Computed values

crystal; space group; system; functional; remark; result; experiment
TaBiBa2O6; R-3, #148; +2% uniaxial strain along [0001]; optB88-vdW; -; electron effective mass 0.47 m₀; -
chalcopyrite zinc silicon diarsenide; -; -; GGA-PBE; -; electron effective mass 0.13 m₀; -
WTaSSe3; P3m1, #156; -; LDA; doubtful: it includes the strain energy of another functional's geometry; formation enthalpy -0.81 eV/atom; -
matlockite PbFCl; P4/nmm, #129; -; revPBE+D3(BJ); -; calculated minimum direct energy gap 3.614 eV; optical gap 4.59 eV (single crystal, transmission edge)
ZnCdMgTe3; P3m1, #156; -; MACE-MPA-0 (machine-learned potential); without LO-TO splitting; maximum zone-center phonon frequency (no LO-TO splitting) 174 1/cm; -
NaCuSe; P4/nmm; -; GGA-PBE; -; volume per atom 19.4 A^3/atom; volume 19.11 Å³/atom (diffraction)
Pt3La3As4; I-43d, #220; -; PET-MAD-S 1.6 (machine-learned potential); -; "G_VRH 38.43 GPa; polycrystalline Young's modulus (Hill) 101.2 GPa; elastic tensor component C11 143.6 GPa; elastic tensor component C12 66.04 GPa; elastic tensor component C44 38.22 GPa; Poisson's ratio (Voigt–Reuss–Hill average) 0.316"; -
ordered Sn0.5Ge2.5N4; R-3m, #166; -1% uniaxial strain along [1-100]; GGA-PBE; -; electron effective mass 0.16 m₀; -
ordered Sn0.5Ge0.5S0.5Se0.5; -; nanosheet, +1% biaxial strain in its plane; LAK; doubtful; CBM depth below vacuum 3.36 eV; -
ZrTiO4; P2/c; -1% biaxial strain in the (010) plane; rigid-ion Morse (force field); -; volume per atom 12.7 A^3/atom; -
ordered Ta1.5Nb0.5O5; Amm2, #38; +1.6% biaxial strain in the (001) plane, other dimensions held; GGA-PBEsol; -; "⟨d_NN⟩ 1.879 Å; minimum first-shell coordination distance d_min of Ta 1.877 Å; first-shell Ta bond distance (max.) 1.997 Å"; -
Ge3Bi2Te6; R3m, #160; -0.5% biaxial strain in the (0001) plane; rev-vdW-DF2; -; N(E) within ~0.4 eV of E_F 0.258 states/eV per atom; -
ordered Hf0.5Zr0.25Ti0.25O2; P-42m, #111; +2.4% biaxial strain in the (001) plane; r²SCAN; doubtful; electron effective mass 2.84 m₀; -
rocksalt titanium(III) nitride; Fm-3m, #225; +1.5% uniaxial strain along [110], other dimensions held; GFN1-xTB (tight binding); -; wavenumber of the lowest-lying optical phonon at the Brillouin zone centre (negative if imaginary) 269.2 1/cm; -
L12 FeNi3; Pm-3m, #221; -1.5% biaxial strain in the (001) plane; GGA-PBE; -; "DOS at E_F 0.792 states/eV per atom; Fermi-surface average of v_F 3.062 10⁵ m/s; spin polarization around the Fermi energy -62.38 %; max. atomic spin moment m_s 2.883 μ_B; strain energy E_s 4.579 meV atom⁻¹; half-trace of the in-plane stress tensor (compression negative) -4.323 GPa"; unstrained FeNi3 (Pm-3m): ordered moment 3 μB (for Fe, ordered alloy, approximate value, neutron scattering)
stephanite (Ag5SbS4); -; +1% biaxial strain in the (010) plane; GGA-PBEsol; -; volume per atom 20.1 A^3/atom; unstrained Ag5SbS4 (Cmc21): volume 21.06 Å³/atom (diffraction)
Cu2NF; P-4m2, #115; +3% biaxial strain in the (001) plane; GGA-PBE; -; relative change in the (001) interplanar spacing -2.044 %; -
CuI2 (copper diiodide); -; nanosheet; PET-OMat-S (machine-learned potential); -; wavenumber of the lowest-lying optical phonon at the Brillouin zone centre (negative if imaginary) 57.04 1/cm; -
Gd3RuIr; P63/m; -; PBE+U; -; "lattice parameter along the a axis 7.718 Å; length of lattice vector c 4.758 Å"; -
Sn2LaNaO6; I-42m, #121; -; GGA-PBEsol; -; formation enthalpy -2.20 eV/atom; -
SnSi4C5; P3m1; -; MACE-MPA-0 (machine-learned potential); -; elastic tensor component C44 103.7 GPa; -
HgMg2O3; Immm, #71; -; SevenNet-l3i5 (machine-learned potential); -; volume per atom 11.7 A^3/atom; -
anti-CdI2-type ditantalum carbide; -; +1% biaxial strain in the (0001) plane; MS2; -; volume per atom 13.8 A^3/atom; unstrained Ta2C (P-3m1): volume 13.77 Å³/atom (293 K, diffraction)
CoFe2Mn; Pmmm, #47; -2.25% uniaxial strain along [100]; GGA-PBE; -; "first-shell Mn bond distance (max.) 2.452 Å; mean lateral strain ε_lat 0.828 %"; -
TaBiSr2O6; Amm2, #38; at 1.5 GPa; GGA-PBEsol; doubtful; "length of lattice vector c 6.399 Å; first-shell Bi bond distance (max.) 2.331 Å"; -
GaLiSSe; P3m1, #156; +2% biaxial strain in the (0001) plane; LDA (VWN); -; calculated band gap E_g 0.00 eV; -
GaIn5As6; Cm, #8; -; GGA-PBEsol; doubtful: it includes the strain energy of another functional's geometry; formation enthalpy -0.21 eV/atom; -
Ga2InP2As; Cm, #8; -; GGA-PBEsol; -; volume per atom 22.6 A^3/atom; -
Cd7S3Se2Te2; Imm2; -0.5% biaxial strain in the (010) plane; GGA-PBE; -; volume per atom 29.6 A^3/atom; -
AlTaS4; I41md; -; SevenNet-0 (machine-learned potential); -; volume per atom 20.1 A^3/atom; -
PdLi2H4; I4/mmm, #139; -; GGA-PBE; -; calculated minimum direct energy gap 2.065 eV; -
Ru2TaTi; P4/mmm, #123; -1% uniaxial strain along [001]; GGA-PBEsol; -; volume per atom 14.8 A^3/atom; -